Simulation summary

Si₄GeSn₃ (P2, no. 3), uniaxially strained by +2.4% along [001], zero transverse strain | r2SCAN | mean NN distance: 2.509 Å | shortest Sn nearest-neighbour distance: 2.601 Å | distance from tin to the furthest atom in its first coordination sphere: 2.747 Å
niobium digermanide (I4/mmm, no. 139) | PBEsol | volume per atom: 16.0 Å^3/atom
AgMg2Ga (R3m) | optB88-vdW (remark: doubtful: it includes the strain energy of another functional's geometry) | E_f: -0.13 eV/atom
LaCoRh (Imma, no. 74) | PBEsol (remark: not the ground state) | bulk modulus: 131 GPa
Ag5Cu3 (P4/mmm) | EAM (force field) | softest optical mode frequency at q = 0 (negative if unstable): 50.28 cm⁻¹
Rb2LuGaBr6 (R-3) | HSE06 | softest optical mode frequency at q = 0 (negative if unstable): 15.55 cm⁻¹
Ge₃As₄ (Fd-3m, no. 227) | LDA | DOS near EF (about ±0.4 eV): 0.528 states/eV per atom | elastic stiffness c11: 68.72 GPa | elastic stiffness c12: 70.28 GPa | elastic stiffness c44: 4.67 GPa | highest Γ-point phonon frequency of the simulation cell: 223.5 cm⁻¹
HfGe (P63/mmc), started as NiAs type | HSE06 | calculated band gap: 0.00 eV [experiment: HfGe (Pnma): band gap 0 eV (metallic, no gap)]